According to rev-vdW-DF2, In1 N2 Sc1 (Amm2, orthorhombic) has a volume of 12.3 Å³ per atom.

Experimentally, Ga3AlN4 (alloy, P63mc) has a band gap of 3.95 eV (film, 106 nm, 300 K, spectroscopic ellipsometry). At the HSE06@PBE level, Ga3AlN4 (P3m1) (-2.25% uniaxial strain along [0001]) shows a calculated smallest direct gap of 3.538 eV.

According to DFT-PBEsol, Cr2SeTe (Pmn21) has a calculated band gap of 0.00 eV.

At the MACE-MPA-0 (machine-learned potential) level, Al1 N4 Sc1 Y2 (R3m, rhombohedral) shows a volume of 12.4 Å³ per atom.